We ran rVV10 on cinnabar (HgS) (space group No. 154) and found that its V/N is 25 Å³/atom. In experiments on HgS (P3221), the volume is 23.55 Å³/atom (diffraction). When MgPb4Se5 (space group No. 160) is calculated with DFT (PBEsol), the V/N is 35 Å³/atom.